{"compound": "Cs2SnAs2", "space_group": "Ibam", "method": "DFT-r2SCAN", "cell volume per atom [Å³/atom]": 40.5, "observed": "volume = 39.40 Å³/atom (diffraction)"}
{"compound": "tetragonal YTiGe", "space_group": "P4/nmm", "method": "DFT-r2SCAN", "cell volume per atom [Å³/atom]": 21.1, "observed": "volume = 20.85 Å³/atom (diffraction)"}
{"compound": "tetragonal Li2ZnSiS4", "space_group": "I-4", "method": "DFT-HSE06", "cell volume per atom [Å³/atom]": 19.5}
{"compound": "KLu(CO3)2", "space_group": "R-3m", "method": "DFT-r2SCAN", "cell volume per atom [Å³/atom]": 13.7}
{"compound": "monoclinic Li2ZnAl2O5", "space_group": "P21", "method": "DFT-PBEsol", "cell volume per atom [Å³/atom]": 10.4}
{"compound": "BaSi2B2O8", "space_group": "Pnma", "method": "DFT-r2SCAN", "cell volume per atom [Å³/atom]": 11.7, "observed": "volume = 11.57 Å³/atom (diffraction)"}
{"compound": "orthorhombic LiCm2HO3", "space_group": "Immm", "method": "DFT-r2SCAN", "cell volume per atom [Å³/atom]": 11.3}
{"compound": "orthorhombic In3AsSe3", "space_group": "Pmm2", "method": "r2SCANh", "cell volume per atom [Å³/atom]": 29.9}
{"compound": "tetragonal Li5InS2", "space_group": "P4/nmm", "method": "r2SCAN+rVV10", "cell volume per atom [Å³/atom]": 16.7}
{"compound": "tetragonal SrNi2Sb2", "space_group": "I4/mmm", "method": "DFT-r2SCAN", "cell volume per atom [Å³/atom]": 21.3}
{"compound": "K2Sn(OH)6", "space_group": "R-3", "method": "r2SCAN+rVV10", "cell volume per atom [Å³/atom]": 10.2, "observed": "volume = 10.55 Å³/atom (diffraction)"}
{"compound": "orthorhombic Li2ZnBr4", "space_group": "Pmn21", "method": "r2SCAN+rVV10", "cell volume per atom [Å³/atom]": 26.6, "observed": "Li2ZnBr4 (Pnma): volume = 24.79 Å³/atom (diffraction)"}
{"compound": "two-layer pseudowollastonite (CaSiO3)", "space_group": "C2/c", "method": "DFT-HSE06", "cell volume per atom [Å³/atom]": 13.3, "observed": "volume = 13.27 Å³/atom (diffraction)"}
{"compound": "triclinic BeSbHBO4(OH)", "space_group": "P1", "method": "r2SCAN+rVV10", "cell volume per atom [Å³/atom]": 8.8}
{"compound": "trigonal Mg6Ta2SiC", "space_group": "P3m1", "method": "DFT-r2SCAN", "cell volume per atom [Å³/atom]": 18.8}
{"compound": "In2SeS", "space_group": "C2", "method": "r2SCAN+rVV10", "cell volume per atom [Å³/atom]": 24.0}
{"compound": "rammelsbergite (NiAs2)", "space_group": "Pnnm", "method": "DFT-r2SCAN", "cell volume per atom [Å³/atom]": 16.3, "observed": "volume = 16.29 Å³/atom (diffraction)"}
{"compound": "monoclinic CsLaSnSe4", "space_group": "P21", "method": "r2SCAN+rVV10", "cell volume per atom [Å³/atom]": 33.9}
{"compound": "hexagonal Rb2BaAu3Sb3", "space_group": "P63/mcm", "method": "r2SCAN+rVV10", "cell volume per atom [Å³/atom]": 32.2}
{"compound": "RbBa2LuS4", "space_group": "Cmmm", "method": "r2SCAN+rVV10", "cell volume per atom [Å³/atom]": 29.3}
{"compound": "tetragonal NaZn2AlTe4", "space_group": "I-4", "method": "DFT-r2SCAN", "cell volume per atom [Å³/atom]": 31.2}
{"compound": "rhombohedral Ba2ThMn2As4", "space_group": "R-3m", "method": "DFT-r2SCAN", "cell volume per atom [Å³/atom]": 28.2}
{"compound": "cubic LiCu2Si", "space_group": "Fm-3m", "method": "DFT-PBE", "cell volume per atom [Å³/atom]": 11.9, "observed": "volume = 12.04 Å³/atom (diffraction)"}
{"compound": "monoclinic InTe", "space_group": "C2/m", "method": "DFT-r2SCAN", "cell volume per atom [Å³/atom]": 38.9, "observed": "InTe (Fm-3m): volume = 29.22 Å³/atom (diffraction)"}
{"compound": "rhombohedral AcThPTe", "space_group": "R3m", "method": "DFT-r2SCAN", "cell volume per atom [Å³/atom]": 31.2}
{"compound": "tetragonal ScPd2Si2", "space_group": "I4/mmm", "method": "DFT-r2SCAN", "cell volume per atom [Å³/atom]": 16.0}
{"compound": "rhombohedral TlAsS2", "space_group": "R-3m", "method": "r2SCAN+rVV10", "cell volume per atom [Å³/atom]": 22.5, "observed": "TlAsS2 (P21/c): volume = 25.76 Å³/atom (diffraction)"}
{"compound": "rhombohedral Sb2PoSe2", "space_group": "R-3m", "method": "r2SCAN+D4", "cell volume per atom [Å³/atom]": 29.9}
{"compound": "Li3PdH4", "space_group": "P-6m2", "method": "DFT-PBEsol", "cell volume per atom [Å³/atom]": 8.3}
{"compound": "tetragonal CuAlGeSe4", "space_group": "I-4", "method": "r2SCAN+rVV10", "cell volume per atom [Å³/atom]": 22.9}
{"compound": "SrZn2Ge2", "space_group": "I4/mmm", "method": "DFT-r2SCAN", "cell volume per atom [Å³/atom]": 20.3}
{"compound": "rhombohedral Ca4PH3I2", "space_group": "R-3m", "method": "DFT-r2SCAN", "cell volume per atom [Å³/atom]": 22.0}